Calculated properties

DFT (r2SCAN) gives GeSi₇ (space group Cm, monoclinic) (+1.6% equibiaxial strain in (010), other strain components zero) (remark: doubtful) an electron effective mass of 0.27 mₑ.

r²SCAN+rVV10 predicts that Sn₅Ge₃O₈ (space group P4mm, tetragonal) (+0.75% equibiaxial strain in (001)) has an electron effective mass of 0.26 mₑ.

DFT (r2SCAN) gives cubic perovskite KZnF₃ an electron effective mass of 0.46 mₑ.

r²SCAN+D3(BJ) gives C₁₀H₄Cl₅NO₂S (space group P1̄, triclinic) (ε = -3% along [001], all other strain components zero) (remark: doubtful) an electron effective mass of 4.04 mₑ.

Measurements on unstrained ZnS (P63mc) find an electron mass of 0.28 m_e (experimental value quoted from Madelung's 1992 compilation). hybrid DFT (HSE06) gives hexagonal ZnS (shear strain of +3.6% between the [11̄00] and [112̄0] directions) an electron effective mass of 0.20 mₑ.

DFT (PBEsol) predicts that wolframite-type InVO4 (space group P2/c) (+2.4% biaxial strain in the (001) plane, other dimensions held) has an electron effective mass of 1.85 mₑ.

PBEsol+D3 gives CH₆N₄O₄ (space group P2₁/c, monoclinic) (2 GPa) (remark: doubtful) an electron effective mass of 3.88 mₑ.

DFT (PBEsol) gives Ba₃Be₃As₂PH₃ (space group R3, rhombohedral) (+2.4% equibiaxial strain in (101̄0), other strain components zero) (remark: doubtful) an electron effective mass of 1.15 mₑ.

DFT (r2SCAN) predicts that InSbS2 (space group C2/m) has an electron effective mass of 0.18 mₑ.

DFT (PBEsol) predicts that Li2ZnSiTe4 (space group P1) (remark: doubtful) has an electron effective mass of 0.51 mₑ.

DFT (PBEsol) gives KMgCuO₂ (space group P2/c, monoclinic) an electron effective mass of 0.92 mₑ.

r²SCAN-L predicts that ScAgO₂ (space group P6₃/mmc, hexagonal) has an electron effective mass of 0.60 mₑ.

r²SCAN+D4 predicts that C5H8N4O4 (space group Cc) (at 6 GPa) has an electron effective mass of 3.29 mₑ.

hybrid DFT (HSE06) predicts that CsCl-type SrTe (space group Pm3̄m, cubic) (1 GPa) has an electron effective mass of 0.35 mₑ.

DFT (r2SCAN) predicts that CsNa₂AgO₂ (space group I4/mmm, tetragonal) (remark: doubtful) has an electron effective mass of 0.62 mₑ.

DFT (PBEsol) gives SbNO (space group I2₁2₁2₁, orthorhombic) an electron effective mass of 0.44 mₑ.

DFT (r2SCAN) predicts that BeZn₂SSe₂ (space group Imm2, orthorhombic) has an electron effective mass of 0.20 mₑ.

revTPSS predicts that PbBi₂Te₂Se₂ (space group P2/m, monoclinic) (ε = +3% along [100], all other strain components zero) has an electron effective mass of 0.21 mₑ.

DFT (PBEsol) predicts that TiSeO₅ (space group C2/c, monoclinic) has an electron effective mass of 0.65 mₑ.

mBJ predicts that BaZnO₂ (space group P3₁21, trigonal) (-2.4% equibiaxial strain in (101̄0), other strain components zero) has an electron effective mass of 0.47 mₑ.

hybrid DFT (HSE06) predicts that CsCuBr2 (space group P4/nmm) has an electron effective mass of 0.27 mₑ.

r²SCAN+D3(BJ)-ATM gives C₆H₃F₃ (space group C2/c, monoclinic) an electron effective mass of 3.05 mₑ.

r²SCAN+D3(BJ) predicts that orthorhombic HgO (under uniaxial strain of -0.75% in the [100] direction) has an electron effective mass of 1.11 mₑ.

optB88-vdW gives CsRbAgBi (space group Amm2, orthorhombic) an electron effective mass of 0.18 mₑ.